crystal	space group	case	expt.	functional	remark	result
Fe2OF3	Cmcm	+1% biaxial strain in the (001) plane	-	SCAN	not the ground state; doubtful	near-Fermi-level density of states (DOS, window half-width ≈ 0.4 eV) 0.432 states/eV per atom; spin polarization around the Fermi energy -99.97 %
Mo3Hf3C4Si2	P-3m1	constrained to the Ti3Mo3C4Si2 lattice	-	DFT-PBEsol	-	near-Fermi-level density of states (DOS, window half-width ≈ 0.4 eV) 0.418 states/eV per atom
niobium zirconium oxide (Nb3ZrO8)	Cmmm	-	-	PW91	doubtful: the average over energy may be far from the value at the Fermi level itself, and can even change the other way	near-Fermi-level density of states (DOS, window half-width ≈ 0.4 eV) 0.838 states/eV per atom
TaCo3 intermetallic	R-3m	biaxially strained by +2.4% in the (0001) plane, cell otherwise fixed	-	DFT-PBEsol	-	near-Fermi-level density of states (DOS, window half-width ≈ 0.4 eV) 1.166 states/eV per atom; strain-induced change in total energy 25.10 meV atom⁻¹; average in-plane stress (tensile positive) 13.77 GPa
monoclinic Fe3Se4	C2/m	spins ferromagnetic	Fe3Se4 (monoclinic Cr3S4 type, C2/m): ordered moment = 2.27 μB (powder, for Fe, 4.2 K, neutron diffraction)	DFT-r2SCAN	-	near-Fermi-level density of states (DOS, window half-width ≈ 0.4 eV) 0.627 states/eV per atom; spin polarization around the Fermi energy 0.29 %; highest spin magnetic moment among all atomic sites 2.553 μB
tantalum niobium carbide (TaNb2C3)	C2/m	ordered C2/m structure with 44% unlike-atom pairs	-	WC	-	near-Fermi-level density of states (DOS, window half-width ≈ 0.4 eV) 0.444 states/eV per atom
TaNbN2	Cm	-	-	PW91	-	near-Fermi-level density of states (DOS, window half-width ≈ 0.4 eV) 0.394 states/eV per atom
NiCo2TiAl2	P-4m2	-	-	DFT (LDA)	-	near-Fermi-level density of states (DOS, window half-width ≈ 0.4 eV) 0.946 states/eV per atom
LaOs4Bi12 intermetallic	Im-3	-	-	AM05	-	near-Fermi-level density of states (DOS, window half-width ≈ 0.4 eV) 0.415 states/eV per atom
ruthenium platinum nickel germanide (Ru3PtNi3Ge4)	P3m1	(0001) in-plane biaxial strain of -1.5%	-	DFT-PBEsol	-	near-Fermi-level density of states (DOS, window half-width ≈ 0.4 eV) 0.708 states/eV per atom; strain-induced change in total energy 6.804 meV atom⁻¹; average in-plane stress (tensile positive) -5.057 GPa
NiAs-type VP	P63/mmc	-	-	DFT-r2SCAN	doubtful: a missing or small moment may come from starting with too little spin, or none	near-Fermi-level density of states (DOS, window half-width ≈ 0.4 eV) 0.636 states/eV per atom
ordered Hf0.25Ti0.75Si2	Imm2	-	-	DFT-PBE	-	near-Fermi-level density of states (DOS, window half-width ≈ 0.4 eV) 0.290 states/eV per atom
tungsten molybdenum rhenium telluride (W2MoReTe8)	Pm	-	-	PBE+D3(BJ)	-	near-Fermi-level density of states (DOS, window half-width ≈ 0.4 eV) 0.362 states/eV per atom
GeSi6C6Sn	R3m	-	-	DFT-r2SCAN	-	near-Fermi-level density of states (DOS, window half-width ≈ 0.4 eV) 0.117 states/eV per atom
Ir11Ni intermetallic	P-6m2	under uniaxial strain of +1.2% in the [1-100] direction	-	DFT-PBE	-	near-Fermi-level density of states (DOS, window half-width ≈ 0.4 eV) 1.318 states/eV per atom; axial stress under uniaxial loading (tensile positive) 5.518 GPa
AlIn2PSb2	C2/m	-	-	SCAN	-	near-Fermi-level density of states (DOS, window half-width ≈ 0.4 eV) 0.295 states/eV per atom